Computed values

NaKTe [F-43m] by LDA+SOC (remark: doubtful) → directional harmonic mean hole mass ⟨1/m$_{h}$*⟩⁻¹ 0.828 m0
ordered BeSn$_{0.5}$Ge$_{0.5}$P$_{2}$ [I-4] by SOGGA11 → directional harmonic mean hole mass ⟨1/m$_{h}$*⟩⁻¹ 0.236 m0
Sn$_{3}$S$_{3}$Se$_{2}$Te [R3] by r²SCAN+D3(BJ) (remark: doubtful) → directional harmonic mean hole mass ⟨1/m$_{h}$*⟩⁻¹ 0.683 m0
HfOsIrAl [F-43m] by PBEsol → directional harmonic mean hole mass ⟨1/m$_{h}$*⟩⁻¹ 0.111 m0, polycrystalline shear modulus in the Voigt-Reuss-Hill approximation 132.3 GPa, aggregate Young's modulus Y (VRH) 337.1 GPa, single-crystal elastic constant C11 420.6 GPa, single-crystal elastic constant C12 162.0 GPa
ZnGa2Se2S2 [C2] by PBEsol → directional harmonic mean hole mass ⟨1/m$_{h}$*⟩⁻¹ 0.335 m0, polycrystalline shear modulus in the Voigt-Reuss-Hill approximation 28.13 GPa, aggregate Young's modulus Y (VRH) 70.51 GPa, highest Gamma-point phonon wavenumber of the calculated cell 336.5 cm-1, energy relative to the composition-weighted average of ZnGa$_{2}$Se$_{4}$ and ZnGa$_{2}$S$_{4}$ in their I-42m forms 3.570 meV atom⁻¹, Poisson's ratio (Hill) 0.253
ordered RbLiMg$_{0.5}$Zn$_{0.5}$Se$_{2}$ [C222] by r2SCAN (remark: doubtful) → directional harmonic mean hole mass ⟨1/m$_{h}$*⟩⁻¹ 1.125 m0
NaLa$_{2}$RuO$_{6}$ [C2/m] by HSEsol (remark: not the ground state) → directional harmonic mean hole mass ⟨1/m$_{h}$*⟩⁻¹ 2.044 m0, polycrystalline shear modulus in the Voigt-Reuss-Hill approximation 37.14 GPa, aggregate Young's modulus Y (VRH) 100.1 GPa, largest local magnetic moment (spin contribution) 1.813 Bohr magnetons, Poisson's ratio (Hill) 0.348, longitudinal acoustic velocity (polycrystalline average) 4.968 km s⁻¹ [experiment: NaLa2RuO6 (monoclinic double perovskite, P21/c): ordered moment 1.87 μB (for Ru, 4 K, neutron powder diffraction)]
Ba2Sr2AsSbCl2 [P2/m] by r2SCAN (remark: doubtful) → directional harmonic mean hole mass ⟨1/m$_{h}$*⟩⁻¹ 0.694 m0
CdAlPS [R3m] by PBEsol → directional harmonic mean hole mass ⟨1/m$_{h}$*⟩⁻¹ 0.334 m0, polycrystalline shear modulus in the Voigt-Reuss-Hill approximation 30.88 GPa, aggregate Young's modulus Y (VRH) 81.31 GPa, single-crystal elastic constant C11 118.9 GPa, single-crystal elastic constant C12 49.48 GPa
La2GaFeO6 [R-3] by PBEsol (remark: not the ground state; doubtful) → directional harmonic mean hole mass ⟨1/m$_{h}$*⟩⁻¹ 1.077 m0
BaCdLa$_{2}$O$_{5}$ [Immm] by PBEsol → directional harmonic mean hole mass ⟨1/m$_{h}$*⟩⁻¹ 1.024 m0
TiSiC$_{2}$ [R3m] by PBEsol → directional harmonic mean hole mass ⟨1/m$_{h}$*⟩⁻¹ 1.358 m0, polycrystalline shear modulus in the Voigt-Reuss-Hill approximation 63.90 GPa, aggregate Young's modulus Y (VRH) 172.3 GPa, single-crystal elastic constant C11 349.8 GPa, single-crystal elastic constant C12 113.7 GPa
RbLiI2O6 [Pm] by MS0 → directional harmonic mean hole mass ⟨1/m$_{h}$*⟩⁻¹ 1.045 m0
Mg$_{6}$PbO$_{8}$ [Fm-3m] by PBEsol (remark: doubtful) → directional harmonic mean hole mass ⟨1/m$_{h}$*⟩⁻¹ 1.456 m0
Zn$_{2}$Cd$_{3}$In$_{2}$S$_{8}$ [F222] by PBEsol → directional harmonic mean hole mass ⟨1/m$_{h}$*⟩⁻¹ 0.451 m0, polycrystalline shear modulus in the Voigt-Reuss-Hill approximation 20.34 GPa, aggregate Young's modulus Y (VRH) 53.77 GPa, highest Gamma-point phonon wavenumber of the calculated cell 321.4 cm-1, energy relative to the composition-weighted average of Zn$_{5}$In$_{2}$S$_{8}$ and Cd$_{5}$In$_{2}$S$_{8}$ in their I-4m2 forms 6.393 meV atom⁻¹, Poisson's ratio (Hill) 0.322
SnPb5S2Te4 [Cm] by PBEsol (remark: doubtful) → directional harmonic mean hole mass ⟨1/m$_{h}$*⟩⁻¹ 0.125 m0